Calculated properties

We ran BEEF-vdW on Ag8 Co1 (I4/mmm, No. 139) and found that its total magnetic moment per atom is 0.20 μ_B/atom.

We ran AM05 on CdGaSiN3 (Cc) (remark: doubtful: it includes the strain energy of another functional's geometry) and found that its formation energy is -0.70 eV per atom.

When Ba1 S3 Ti1 (P3m1, No. 156) is calculated with DFT (PBEsol), the C13 is 48.16 GPa, the C33 is 89.70 GPa, the C44 is 35.24 GPa, the Poisson's ratio (Hill) is 0.341, the longitudinal acoustic velocity (polycrystalline average) is 4.893 km s⁻¹ and the speed of sound (shear waves, polycrystal) is 2.402 km s⁻¹.

When Mn1 Sn2 (I4/mcm, No. 140) ([001] axis strained uniaxially by +0.8%) is calculated with SevenNet-l3i5 (machine-learned potential), the E_strain is 0.429 meV atom⁻¹ and the σ_uniaxial (tensile > 0) is 0.832 GPa.

We ran DFT (PBEsol) on C1 Ge1 Si1 Sn1 (I2₁2₁2₁, No. 24) ([010] axis strained uniaxially by +1%) and found that its cell volume per atom is 17.8 Å^3/atom.

When Zn2Sn2As3P (C2) is calculated with DFT (PBEsol), the formation energy is -0.16 eV per atom.

When Fe1 Pt1 Se1 (P3̄m1, No. 164) is calculated with r²SCAN+D3(BJ), the density is 10.23 g cm⁻³, the avg. NN distance r_NN is 2.434 Å, the a is 3.988 Å, the c lattice constant is 7.778 Å and the avg. NN distance at the Pt site (10 neighbors) is 2.692 Å.

We ran r²SCAN+SOC on Li2 S6 Si1 Tl2 (Cc, No. 9) and found that its cell volume per atom is 22.8 Å^3/atom.

In experiments on PuSb (NaCl type, Fm-3m), the ordered moment is 0.75 μB (for Pu, ferromagnetic phase). We ran PBEsol+SOC on PuSb (P63/mmc) and found that its electronic density of states near the Fermi level (within about 0.2 eV) is 3.149 states/eV per atom, its highest spin moment of any atom is 4.686 Bohr magnetons, its maximum on-site orbital magnetic moment (absolute value) is 2.942 Bohr magnetons and its energy difference ΔE with respect to the Pm3̄m phase is 96.42 meV atom⁻¹.

When C3 Hf2 (Cmcm, No. 63) (in the unit cell of Hf₂B₃) is calculated with r2SCAN meta-GGA, the avg. NN distance r_NN is 1.889 Å and the average C-site bond length (first coordination sphere) is 2.031 Å.

When Co1 Cs2 F1 S1 Se1 (Cm, No. 8) (uniaxially strained by +2% along [112̄0], zero transverse strain) is calculated with DFT (PBEsol) (remark: doubtful), the CBM effective mass is 0.82 m₀.

When Ba1 Mg3 O6 Sr2 (C2, No. 5) ([100]–[010] shear strain: +1.5%) is calculated with vdW-DF2, the CBM effective mass is 0.41 m₀.

When Zn2NiO3 (P-3m1) is calculated with rigid-ion Morse (force field), the lowest optical-branch frequency at the BZ center (negative for an imaginary mode) is 138.2 cm⁻¹.

We ran HSE06 hybrid DFT on cubic Laves phase NpRu₂ (remark: doubtful) and found that its electronic density of states near the Fermi level (within about 0.2 eV) is 0.503 states/eV per atom, its spin polarization P close to the Fermi level is 43.85 % and its highest spin moment of any atom is 3.880 Bohr magnetons.

We ran r2SCAN meta-GGA on Al2 Co3 Ir2 Pt1 (Pmmm, No. 47) (+1% isotropic strain within the (001) plane) and found that its a is 3.745 Å, its lattice parameter b is 3.747 Å, its c lattice constant is 7.560 Å, its density is 12.68 g cm⁻³, its avg. NN distance r_NN is 2.612 Å and its shortest Ir–neighbor distance in the first coordination shell is 2.588 Å.

When Bi1 Cu3 (P6₃/mmc, No. 194) is calculated with PET-OMAD-S (machine-learned potential), the cell volume per atom is 15.5 Å^3/atom.

We ran DFT (PBEsol) on Be2 Cd3 Te5 (Imm2, No. 44) and found that its CBM effective mass is 0.12 m₀.

When AgCu2Sn4 (C2/m) is calculated with DFT (PBEsol), the electronic density of states near the Fermi level (within about 0.2 eV) is 0.360 states/eV per atom.

When NbMo6 (R-3m) is calculated with r2SCAN meta-GGA, the cell volume per atom is 16.0 Å^3/atom.

When Cr1 Fe3 Ta4 (P4/mmm, No. 123) is calculated with r2SCAN meta-GGA, the total magnetic moment per atom is 0.41 μ_B/atom.

When SnPt2MoS8 (P2/m) (on the lattice of SnPt2MoSe8) is calculated with vdW-DF3-opt2, the calculated electronic band gap is 0.00 eV.

In experiments on CS2 (Cmce), the highest zone-centre phonon is 1530 cm⁻¹ (ATR infrared). When CS2 (P42/mnm) is calculated with DFT-LDA (remark: without LO-TO splitting), the highest optical phonon frequency at Γ is 1530 cm⁻¹.

We ran HISS on C₄H₆N₆O₃ (C2/c, No. 15) (+2.4% biaxial strain parallel to (001), zero out-of-plane strain) and found that its calculated electronic band gap is 4.08 eV.

When ordered Sn₀.₅Ge₀.₁₂₅Si₀.₃₇₅ (P3m1, No. 156) (under 2 GPa pressure) is calculated with DFT (PBEsol), the cell volume per atom is 26.1 Å^3/atom.

When MgGa2SSe3 (P1) (+1% uniaxial strain along [001]) is calculated with r²SCANh, the calculated electronic band gap is 3.14 eV.

When ordered Sc₀.₂In₀.₆Al₀.₂N (Imm2, No. 44) (+3% biaxial strain parallel to (001), zero out-of-plane strain) is calculated with DFT-LDA, the calculated electronic band gap is 0.57 eV.

When Al2 Fe1 Pt1 (P4/mmm, No. 123) is calculated with HSE06 hybrid DFT, the calculated electronic band gap is 0.00 eV.

As measured, TaS2 (Fmm2) has a volume of 35.06 Å³/atom (diffraction). We ran rev-vdW-DF2 on 3R-TaS₂ and found that its cell volume per atom is 19.3 Å^3/atom.

We ran r2SCAN meta-GGA on A15 Nb₃Ir ([111] axis strained uniaxially by +1%) and found that its electronic density of states near the Fermi level (within about 0.2 eV) is 0.600 states/eV per atom, its E_strain is 1.093 meV atom⁻¹ and its σ_uniaxial (tensile > 0) is 2.264 GPa.

When VRuCoNi (Pmmm) is calculated with LDA (VWN), the total magnetic moment per atom is 0.10 μ_B/atom.

We ran vdW-DF3-opt2 on Mo3 Se4 Te2 (P3m1, No. 156) (under 3 GPa pressure) and found that its calculated electronic band gap is 0.43 eV.

We ran DFT (PBEsol) on Bi2 Cu2 In3 (C2/m, No. 12) and found that its formation energy is 0.08 eV per atom.